Calculated properties

| compound | space group | observed | functional | remark | magnetic moment [μ_B/atom] |
|---|---|---|---|---|---|
| LaY4N5 | R-3m | - | r²SCAN | - | 0.00 |
| Bi2CoTcO6 | #14 | - | r²SCAN | - | 0.00 |
| Na2PdO2 | #71 | - | r²SCAN | - | 0.00 |
| Li2LaAgP2 | #156 | - | r2SCAN+rVV10 | - | 0.00 |
| GdBO3 | Pnma | GdBO3 (C2/c): saturation moment per atom = 1.32 μB (powder, 2 K, magnetisation saturated in 9 T) | r2SCAN+rVV10 | the magnetic order is undecided | 0.00 |
| CrOF | P42/mmc | - | r2SCAN+rVV10 | - | 0.00 |
| manganese metavanadate (MnV2O6) | #122 | - | r2SCAN+U | - | 0.00 |
| CsMnNbO4 | I-4 | - | r2SCAN+U | - | 0.00 |